Benchmark for Rb4U5O16Cl2 (P21/c)

Volume. Experiment gives 18.68 Å³/atom (296 K, diffraction). Calculations give 18.97 Å³/atom with r²SCAN.